Computed values

Within r2SCAN, BaGe2O4 (P2_1/c, no. 14) is found to have a volume of 18.6 Å³ per atom.
Within HSE06, PdGeS3 (C2/m) is found to have a computed Eg of 2.17 eV.
Within r2SCAN, Pt3IrCoFeMo2 (P4mm, no. 99) is found to have a ΔHf of -0.25 eV/atom.
Within r2SCAN, NiCu7 (Fm-3m) is found to have a density ρ of 9.27 g/cm³, an E_hull (compound itself excluded from the hull) of 6 meV atom⁻¹, an energy of cohesion of 3.98 eV/atom and a density of states at the Fermi level of 0.30 per eV per atom.
Within r2SCAN+U, AlNiO2 (P2_1/m, no. 11) is found to have a bulk modulus of 177 GPa.
Within r2SCAN, Ca2YFe6P6 (I4/mmm) is found to have a computed Eg of 0.00 eV.
Within r2SCAN+rVV10, In18As15S4 (R3) is found to have a net magnetization of 0.00 Bohr magnetons per atom.
nickel oxyhydroxide (Cm, no. 8) was studied in HSE06, where its computed Eg equals 1.67 eV. Experimentally, NiO(OH) (phase not stated) has an optical gap of 1.75 eV (approximate, n-type, charged electrode material, optical absorption).
MoY (P2_1/c, no. 14) was studied in r2SCAN, where its volume equals 23.6 Å³ per atom.
Within HSE06, Th10Hf5TiO32 (P2) is found to have a computed minimum vertical gap between the valence and conduction bands of 5.27 eV.
Sr4S3 (Pm-3m, no. 221) was studied in r2SCAN, where its net magnetization equals 0.00 Bohr magnetons per atom.
The (001) facet of Mn4KAs3 (P4/mmm, no. 123) was studied in r2SCAN (remark: may be polar), where its surface formation energy equals 0.69 J m⁻².
Within r2SCAN, BeAlBO4 (Pnma) is found to have a net magnetization of 0.00 Bohr magnetons per atom.
zinc-blende aluminum antimonide was studied in G0W0@r2SCAN (with r2SCAN's spin-orbit coupling added), where its computed G0W0+SOC direct band gap equals 2.32 eV and its computed G₀W₀+SOC gap difference Eg(direct) − Eg(fundamental) equals 0.53 eV.
Within r2SCAN, PtSiO4 (P-1, no. 2) is found to have a ΔHf of -1.74 eV/atom.
CuO (P42/mmc) was studied in a test of r2SCAN's magnetic order (no splitting calculated), where its mean altermagnetic spin-splitting energy calculated with the HSE06 hybrid functional equals 0.000 eV.
Ag4MnO3S (Pm) was studied in r2SCAN+rVV10, where its volume equals 14.3 Å³ per atom.
Sn2CoO2F3 (P2_1/c, no. 14) was studied in r2SCAN+U+rVV10, where its density ρ equals 5.50 g/cm³ and its E_hull (compound itself excluded from the hull) equals 42 meV atom⁻¹.
Ca2RuO5 (P21/c) was studied in HSE06, where its ΔHf equals -1.95 eV/atom.
Within r2SCAN, GaV (P4/mmm, no. 123) (NM calculation) is found to have a volume of 13.7 Å³ per atom.
Within r2SCAN+U, NiCoRuO4 (Imma) is found to have a highest magnetic moment on any atom of 2.47 Bohr magnetons, a magnetic polarization J of 0.46 T and a ferromagnetic stabilization energy relative to the lowest competing magnetic order of -68 meV per magnetic atom.
NiCo4 (R-3m, no. 166) was studied in r2SCAN, where its highest magnetic moment on any atom equals 1.93 Bohr magnetons, its magnetic polarization J equals 1.73 T, its absolute value of the spin polarization at EF equals 47 % and its ferromagnetic stabilization energy relative to the lowest competing magnetic order equals 60 meV per magnetic atom. In experiments on Ni0.2Co0.8 (alloy, hcp, P63/mmc), the saturation magnetisation is 1.635 T.
Within PBEsol with the coupling to phonons, TcMn6Os (P-6m2) is found to have a Sommerfeld constant γ of 42.70 mJ/(mol K²).
TiPdO4 (Cmmm, no. 65) was studied in HSE06, where its net magnetization equals 0.00 Bohr magnetons per atom.
Within HSE06, Mo2SiO5 (R32, no. 155) is found to have a volume of 12.2 Å³ per atom.
Within the RPA on the spins' coupling (on r2SCAN+U's orbitals), Ni2O(OH)2 (R-3m) is found to have an E_AFM − EFM (RPA) of -53 meV per magnetic atom.
Within r2SCAN, Hf3BC2 (Cmcm) is found to have a net magnetization of 0.00 Bohr magnetons per atom.
Within r2SCAN, the (21-30) facet of Al3MnCa2 (P6_3/mmc, no. 194) is found to have an electron work function of 3.40 eV.
MgSe (P-43m) was studied in r2SCAN, where its net magnetization equals 0.00 Bohr magnetons per atom.
Within r2SCAN+rVV10, AgSr2F7 (P-1, no. 2) is found to have a ΔHf of -3.07 eV/atom.
Within r2SCAN+rVV10, GaInMn3As4 (P2_1/m, no. 11) is found to have a volume of 19.4 Å³ per atom.
ReNa5O6 (C2/m, no. 12) was studied in r2SCANh, where its volume equals 11.8 Å³ per atom. Experiment gives it a volume of 10.83 Å³/atom (diffraction).